PET-OMat-S (machine-learned potential) run on NbIrNi4 [F-43m, #216] finished: average volume per atom = 12.3 Å^3/atom
PBEsol run on Nb2Co2Ga [P4/mbm, #127] finished: average volume per atom = 13.9 Å^3/atom
HSE06 run on HfTaW2Si2 [Fmm2, #42] finished: average volume per atom = 15.6 Å^3/atom
r2SCAN run on TaNbRu2Co2Al2 [P-4m2, #115], SL with (m, n) = (1, 1) finished: average volume per atom = 14.0 Å^3/atom
r2SCAN+D3(BJ) run on CuAuS2F2 [P2/c, #13], SL with (m, n) = (2, 2) finished: average volume per atom = 16.2 Å^3/atom
r2SCAN run on Cu2SiGeAs2Te2 [R3m, #160], SL with (m, n) = (1, 1) finished: average volume per atom = 24.0 Å^3/atom
PBEsol run on SrLiCuO2 [P-4m2, #115], SL with (m, n) = (2, 2) finished: average volume per atom = 13.9 Å^3/atom
SCAN run on rock-salt InN [Fm-3m] finished: average volume per atom = 12.5 Å^3/atom [measured: InN (P63mc): volume = 15.39 Å³/atom (diffraction)]
r2SCAN run on AuRhO2 [R-3m, #166] finished: average volume per atom = 12.7 Å^3/atom
MACE-MPA-0 (machine-learned potential) run on Ba2Mg4CoPt [Amm2, #38], SL with (m, n) = (1, 1) finished: average volume per atom = 26.9 Å^3/atom
HSE06 run on Zr2PtCo3Ge4 [P-4m2] finished: average volume per atom = 14.8 Å^3/atom
r2SCAN run on VPd2Pt2 [P4/n, #85], SL with (m, n) = (2, 2) finished: average volume per atom = 14.7 Å^3/atom
PET-OMat-S (machine-learned potential) run on Na2SrSeS [P-3m1, #164], SL with (m, n) = (4, 4) finished: average volume per atom = 26.7 Å^3/atom
r2SCAN run on AgHgAlGaO4 [P-6m2, #187], SL with (m, n) = (2, 2) finished: average volume per atom = 12.1 Å^3/atom
PBEsol run on Y4GePTe2 [Cmmm, #65] finished: average volume per atom = 25.7 Å^3/atom
r2SCAN run on Fe2Co4ZnSi [P4/nmm, #129], SL with (m, n) = (2, 2) finished: average volume per atom = 11.1 Å^3/atom